Computed values

Ga₃B₅N₆Sb₂ (Pm, #6); r²SCAN (remark: doubtful: it relaxed to a cell whose proportions differ from the given one's by over 8%); volume: 14.3 Å³/atom
α-perfluoromethane, pressurized to 1 GPa; r2SCAN+D3(BJ); volume: 11.1 Å³/atom; vs lab value: CF4 (C2/c) at ambient pressure: volume 13.32 Å³/atom (diffraction)